r²SCANh run on dioptase (CuSiO3·H2O) finished: shear modulus (isotropic average) = 45.5 GPa, isotropic modulus of elasticity E = 119 GPa, isotropic Poisson's ratio = 0.306, elastic stiffness c11 = 164 GPa, elastic stiffness c12 = 75.9 GPa, elastic stiffness c13 = 64.5 GPa
RPBE run on gray As (No. 166) (remark: it relaxed far from the starting structure) finished: lattice parameter along the a axis = 3.647 Å, unit-cell parameter c = 21.564 Å; vs measured: a = 3.76, c = 10.555 Å (powder, 298 K)
AM05 run on calcite-type FeBO3 finished: cell volume per atom = 8.8 Å3/atom; vs measured: volume 8.95 Å³/atom (diffraction)
GGA-PBE run on InSb-I finished: lattice parameter along the a axis = 6.635 Å; vs measured: a = 6.479 Å (zincblende)
RPBE run on cubic Sn7Ru3 (No. 229) finished: cell volume per atom = 21.7 Å3/atom; vs measured: volume 20.46 Å³/atom (293 K, diffraction)
r²SCAN+D4 run on orthorhombic Re2P (No. 62) finished: lattice parameter along the a axis = 5.519 Å, cell parameter along the b axis = 2.938 Å, unit-cell parameter c = 10.026 Å; vs measured: a = 5.54, b = 2.939, c = 10.04 Å (diffraction, on the paper's own axes)
AM05 run on EuB6 (Pm-3m) (remark: in its own antiferromagnetic order) finished: net magnetic moment μ = 0.00 μB/atom; vs measured: saturation moment per atom 1 μB (cubic hexaboride)
MS2 run on chalcostibite CuSbS2 (Pnma) finished: calculated Eg = 0.72 eV; vs measured: optical gap 1.4 eV (taken as an indirect edge, at an unstated temperature, by diffuse reflectance, on a powder)
SCAN run on orthorhombic LiCsSO4 (No. 62) finished: lattice parameter along the a axis = 8.609 Å, cell parameter along the b axis = 5.437 Å, unit-cell parameter c = 9.533 Å; vs measured: a = 8.82, b = 5.456, c = 9.456 Å (diffraction, on the paper's own axes)
optB88-vdW run on zinc blende AlSb (remark: without LO-TO splitting) finished: highest-frequency Γ mode without LO–TO splitting = 304 cm-1; vs measured: highest zone-centre phonon 319 cm⁻¹ (infrared reststrahlen reflectivity)
r²SCAN+U run on triclinic K2Mn(SO4)2·2H2O (No. 2) (remark: in its own antiferromagnetic order) finished: net magnetic moment μ = 0.00 μB/atom
GGA-PBE run on scheelite-type SrMoO4 (I41/a) finished: high-frequency dielectric constant = 3.56
rVV10 run on calcite-type ZnCO3 finished: cell volume per atom = 9.7 Å3/atom; vs measured: volume 9.39 Å³/atom (diffraction)
r²SCAN run on CrC6O6 (Pnma) finished: cell volume per atom = 15.5 Å3/atom; vs measured: volume 14.88 Å³/atom (11 K, diffraction)
r²SCAN+rVV10 run on cubic Laves phase LaAl2 (Fd-3m) finished: heat of formation = -0.55 eV/atom; vs measured: formation enthalpy -36 kcal/mol (298 K)
r²SCAN+D3 run on C15 Cr2Nb finished: elastic stiffness c33 = 318 GPa, elastic stiffness c44 = 75.1 GPa, elastic stiffness c66 = 75.1 GPa